DFT results

HISS predicts that a (001) slab of AsPtSb in #14 (9.4-Å-thick slab) has a mean density of states in a window of roughly ±0.2 eV centred on EF of 0.167 states/eV per atom.
DFT (PBEsol) gives Be2SSe4Zn3 in #8 a Debye temperature from elastic constants of 345.0 K.
HSE06 hybrid DFT gives the Nb(Si) defect in monoclinic O4SiSr2 (1 of 4 replaced) a calculated largest Eg near the Fermi energy of 3.286 eV, a calculated E_gap (HOMO-LUMO) of 1.928 eV and a total magnetization of the cell of 1 Bohr magnetons.
HSE06 hybrid DFT predicts that the Zr(Na)^0 defect in F6Na2Zr in #162 (27 atoms/cell) has a calculated largest Eg near the Fermi energy of 6.587 eV, a calculated E_gap (HOMO-LUMO) of 0.000 eV, a total magnetization of the cell of 3 Bohr magnetons and a maximum spin magnetic moment on a single atom of 0.746 Bohr magnetons.
DFT-LDA gives the Bi(Hf) defect (next to 6 Se) in a sheet of Hf3S4Se6Zr2 (1 of 6 replaced) (remark: doubtful) a total magnetization of the cell of 0.294 Bohr magnetons and a maximum spin magnetic moment on a single atom of 0.024 Bohr magnetons.
r2SCAN meta-GGA gives Cu2GeSe3 in #36 a formation energy from the elements of -0.29 eV per atom. As measured, Cu2GeSe3 (Cc) has a formation enthalpy of -173.9 kJ/mol, or -0.3004 eV/atom (powder, 298 K, EMF with a solid Cu+ electrolyte).
r2SCAN meta-GGA gives the Al(Zn) defect (3-fold site) in MgO6WZn2 in #146 (1 of 8 replaced) a substitutional energy of -2.58 eV.
HSE06 hybrid DFT predicts that I4In2Sr in #12 has a volume per atom of 46.3 Å³/atom.
r2SCAN meta-GGA gives the Ga(Zn) defect in AlMg6Zn in #12 (1 of 4 replaced) a substitutional energy of -0.14 eV.
r2SCAN meta-GGA gives a (10-10) slab of GaRu3Sc4 in #166 (5.2-Å-thick slab) a mean density of states in a window of roughly ±0.2 eV centred on EF of 0.570 states/eV per atom.
HSE06 hybrid DFT predicts that a neutral Pt interstitial in Y3PtAuAgIn3 in P3 (27-atom cell) has a mean density of states in a window of roughly ±0.4 eV centred on EF of 0.335 states/eV per atom.
PET-OMat-S (machine-learned potential) predicts that AgPt4 in #12 has a volume per atom of 15.9 Å³/atom.
DFT (PBEsol) predicts that a (101) slab of Al5Cu in #123 (5.4-Å-thick slab) has an E_surf of 1.19 J/m².
HSE06 hybrid DFT predicts that Co2NiSi4Ti2 in #164 has a formation energy from the elements of -0.46 eV per atom.
PET-MAD-S 1.6 (machine-learned potential) gives ordered Hf2.5Ti1.5Mo3 in #6 a formation energy from the elements of 0.00 eV per atom.
r²SCAN+rVV10 predicts that MoSe2Te2W in #164 has a calculated largest Eg near the Fermi energy of 0.743 eV and a calculated E_gap (HOMO-LUMO) of 0.743 eV.
rVV10 predicts that the Zn(Se) defect (site 2 of 2) in gamma-InSe in #160 (1 of 14 replaced) (remark: doubtful) has a total magnetization of the cell of 0.168 Bohr magnetons and a maximum spin magnetic moment on a single atom of 0.011 Bohr magnetons.
revM06 gives CdS2Te2Zn3 in #6 a calculated largest Eg near the Fermi energy of 2.616 eV and a calculated E_gap (HOMO-LUMO) of 2.616 eV.
DFT (PBEsol) gives FeNS in #31 (remark: doubtful: the cell and its end members may not have kept one structure) a ΔE_mix vs. Pnnm FeN2 and Pnnm FeS2 of 147.8 meV atom⁻¹.
r2SCAN meta-GGA gives Mn2FeCo5Ni12 in Pm a formation energy from the elements of -0.08 eV per atom.
HSEsol gives a (110) slab of CMo2N3Nb2 in #10 (5.1-Å-thick slab) an E_vac − EF of 3.73 eV.
HSEsol gives a (010) slab of Ca2Cu2Ga in #15 (5.6-Å-thick slab) a mean density of states in a window of roughly ±0.2 eV centred on EF of 0.536 states/eV per atom.
r2SCAN meta-GGA predicts that the Fe(Co) defect (next to 9 Co and 3 Ni) in Co3Cu3Ni2 in #160 (doped with 16.7% iron) has a unit-cell parameter a of 2.480 Å, a lattice constant c of 49.72 Å, an average of the 12 shortest interatomic distances from the doping site of 2.503 Å and a ΔV/V (per-atom volumes) of 0.848 %.
OFR2 gives PbRhSn in #46 a mean density of states in a window of roughly ±0.4 eV centred on EF of 0.491 states/eV per atom.